DFT results

Crystal, Symmetry, System, measured, Functional, Remark, top zone-centre optical mode [cm⁻¹]
HLiTe, "Ama2, orthorhombic", -, -, PET-OMAD-S (machine-learned potential), doubtful: it relaxed to a cell whose proportions differ from the given one's by over 8%; without LO-TO splitting, 1959
Ge2InO7Y, "C2, monoclinic", "under biaxial strain of +2% in the (001) plane, other dimensions fixed", -, DFT (PBEsol), without LO-TO splitting, 857
FeSi-type cobalt monosilicide, -, -, "highest zone-centre phonon 423.4 cm⁻¹ (B20 cubic, single crystal, 40 K, inelastic neutron scattering)", r2SCAN meta-GGA, without LO-TO splitting, 446
Ca2PdIn, P4/mmm, -, -, DFT (PBEsol), without LO-TO splitting, 213
CaInLa2N, "P4/mmm, tetragonal", -, -, DFT (PBEsol), without LO-TO splitting, 273
GeMoSi3V, "Cm, monoclinic", +4.5% biaxial strain parallel to (100), -, HSE06 hybrid DFT, without LO-TO splitting, 412
AlAsGa3N3, "Pm, monoclinic", -2.4% biaxial strain parallel to (001), -, r2SCAN meta-GGA, without LO-TO splitting, 670
TiCuAl, P4/nmm, -, -, MACE-MPA-0 (machine-learned potential), without LO-TO splitting, 297
TaTi2W5, "I4/mmm, tetragonal", -, -, EAM (force field), without LO-TO splitting, 294
SbGaF6, R-3, on the lattice of SbAlF6, -, r2SCAN meta-GGA, without LO-TO splitting, 579
ZnHfN2, P3m1, -, -, r2SCAN meta-GGA, without LO-TO splitting, 708
As3Sc6Se2Te, "C2/m, monoclinic", -, -, r2SCAN meta-GGA, without LO-TO splitting, 275